ZnO (R3m) by optB86b-vdW => volume per atom 12.1 Å^3/atom; vs experiment: ZnO (P63mc): volume = 11.90 Å³/atom (293 K, diffraction)
MgGa2SiAs4 (I-42m) by PBEsol => volume per atom 23.0 Å^3/atom
Zr8CuRuRh2 (I4/mmm) by r2SCAN => volume per atom 19.2 Å^3/atom
marcasite-type FeSe2 (Pnnm) by PBEsol => volume per atom 15.9 Å^3/atom; vs experiment: volume = 16.58 Å³/atom (diffraction)